Within r²SCAN, ordered Cd0.5Hg0.5S0.5Se0.5 in P3m1 (-2.4% biaxial strain in the (0001) plane) (remark: without LO-TO splitting) is found to have a highest-frequency Γ mode without LO–TO splitting of 259 cm-1.

A two-dimensional crystal of InGa2TeSe2 (+2% uniaxial strain in its plane, at right angles to a shortest lattice vector) was studied in LDA, where its electron effective mass equals 0.15 mₑ.

Within r²SCAN, Pb3HgTe4 in P4/mmm (at 4 GPa) is found to have a R(589 nm) of 61.63 %, an optical constant n at 193 nm of 1.316 and an optical constant k at λ = 193 nm of 1.388.

Within MACE-MPA-0 (machine-learned potential), Y3Ni2Zn3 in P-62m is found to have a lowest q = 0 optical phonon frequency ν_opt (minus sign if imaginary) of 71.65 cm-1.

Within r²SCAN, Ti4TaAl5 in P4/mmm (-0.8% biaxial strain in the (001) plane) is found to have a near-Fermi-level density of states (DOS, window half-width ≈ 0.2 eV) of 0.710 states/eV per atom, a total energy per atom referenced to zero strain of 1.504 meV per atom and a mean in-plane stress (negative in compression) of -1.781 GPa.

Within rVV10, Fe2Ga2S5 in P-3m1 (remark: not the ground state) is found to have a near-Fermi-level density of states (DOS, window half-width ≈ 0.2 eV) of 0.841 states/eV per atom, a spin polarisation of the electronic states near the Fermi level of -63.13 % and a max. atomic spin moment ms of 3.206 Bohr magnetons.

Within SOGGA, Rb3CrTe4 in I-43m (-1.5% biaxial strain in the (001) plane, other dimensions held) is found to have a near-Fermi-level density of states (DOS, window half-width ≈ 0.2 eV) of 0.502 states/eV per atom, a spin polarisation of the electronic states near the Fermi level of 99.81 %, a max. atomic spin moment ms of 1.410 Bohr magnetons, a total energy per atom referenced to zero strain of 1.842 meV per atom and a mean in-plane stress (negative in compression) of -0.515 GPa.

Within r²SCAN, ScCoGeC in Pmc2_1 is found to have an atomic volume of 14 Å³/atom.

TiCuPt3Al in Amm2 was studied in r²SCAN, where its atomic volume equals 15 Å³/atom.

Within PET-OMAD-S (machine-learned potential), Mg2CuScS4 in Pmm2 is found to have a ΔE vs. I-42m order of 40.02 meV per atom.

Mn2PtPdNi4 in Pmm2 was studied in r²SCAN, where its magnetization M equals 1.4 μB per atom.

Within PBEsol, Sr2Ba2Mg2P2BiSb in Cm is found to have a mass density of 4.647 g cm⁻³, a mean distance to the closest neighbouring atom of 2.883 Å, a lattice parameter along the a axis of 16.75 Å, a lattice constant b of 4.517 Å, a cell length c of 8.418 Å and an angle between the a and c axes of the conventional cell of 90.48 °.

Zr2TiCo3Cu6 in Fmmm was studied in PET-OMat-S (machine-learned potential), where its atomic volume equals 13 Å³/atom.

rock-salt KH was studied in PET-OMat-S (machine-learned potential), where its atomic volume equals 23 Å³/atom. In experiments on it, the volume is 23.15 Å³/atom (diffraction).

Within TM, Sr2IrGe in R3m (remark: doubtful) is found to have a mean Fermi velocity ⟨vF⟩ of 3.165 10⁵ m/s.

C2H6Hg in P2_1/c was studied in ωB97X, where its calculated smallest valence-to-conduction band gap at the same k-point equals 9.854 eV.

Sr2CN2Cl2 in P-3m1 was studied in PBEsol (remark: doubtful), where its reciprocal of the direction-averaged inverse hole effective mass equals 2.713 mₑ.

MgZnSi in P6_3/mmc was studied in LDA, where its ΔHf equals 0.0 eV/atom.

Within HSE06, K3TaSe4 in I-42m is found to have a calculated Eg of 3.3 eV.

Ru7Pt in P-6m2 was studied in PBEsol, where its atomic volume equals 14 Å³/atom.

Pt5Cu7 in Cm (-1.5% biaxial strain in the (001) plane) was studied in r²SCAN, where its near-Fermi-level density of states (DOS, window half-width ≈ 0.4 eV) equals 0.568 states/eV per atom, its total energy per atom referenced to zero strain equals 3.401 meV per atom and its mean in-plane stress (negative in compression) equals -2.826 GPa.

Within r²SCAN, Sc2FeAl4Ge2 in I4/mmm is found to have a near-Fermi-level density of states (DOS, window half-width ≈ 0.2 eV) of 0.410 states/eV per atom, a VRH shear modulus G of 61.40 GPa, an aggregate Young's modulus Y (VRH) of 153.4 GPa, an elastic constant C11 of 182.5 GPa, an elastic constant C12 of 58.71 GPa and an elastic constant C13 of 58.15 GPa.

Within HSE06, TiRuRhAl in F-43m is found to have an atomic volume of 14 Å³/atom.

InGa3Al3Sb7 in R3m was studied in HSE03+SOC, where its electron effective mass equals 0.05 mₑ.